First-principles data

Within LDA (VWN), Pb5Sn3Rh4 (space group P-43m) (remark: doubtful: it includes the strain energy of another functional's geometry) is found to have an energy of mixing from RhSn2 and RhPb2 in the Fm-3m structure of 19.29 meV/atom. Sc4PAsBiSb (space group P2/m) was studied in r2SCAN, where its volume equals 22.7 Å³/atom. Rh2Zr (space group Fd-3m) was studied in TM, where its energy of formation equals -0.59 eV/atom. Within r2SCAN, MnCoZn4 (space group P4/mmm) (-1% uniaxial strain along [100]) (remark: doubtful) is found to have an energy relative to the unstrained cell of 0.315 meV/atom and a uniaxial stress, positive in tension of -0.588 GPa. Experimentally, unstrained MgTe (F-43m) has a band gap of 3.5 eV (quoted in the Experimental column of Table 1). NiAs-type MgTe (space group P63/mmc) (+1.5% biaxial strain in the (0001) plane, other dimensions held) was studied in PBEsol, where its theoretical smallest direct gap equals 1.639 eV. Within PBEsol+D3, PbK2Se2O8 (space group R-3m) ((11-20)-plane biaxial strain: -2.4%) is found to have a volume of 14.6 Å³/atom. Ag3Ni2 (space group R-3m) was studied in rev-vdW-DF2, where its net moment equals 0.07 μB/atom. Ag4Zn2SnGeS8 (space group P1) was studied in PET-OMat-S (machine-learned potential), where its transverse speed of sound in a polycrystal equals 2.009 km/s and its elastic Debye temperature equals 236.8 K. Within r2SCAN, CsC2O2 (space group C2/m) is found to have an energy of formation of -1.16 eV/atom. Within rVV10, HPbSeCl (space group C2/m) (+3% biaxial strain in the (001) plane) is found to have an energy relative to the unstrained cell of 1.803 meV/atom and a mean in-plane stress, positive in tension of 0.456 GPa. TiSe2Cl2 (space group P-1) was studied in r2SCAN+D3(BJ) (remark: without LO-TO splitting), where its top optical phonon equals 358 cm-1. Within HSE06, Cd2MgBa3O6 (space group C2) is found to have an energy of formation of -2.08 eV/atom.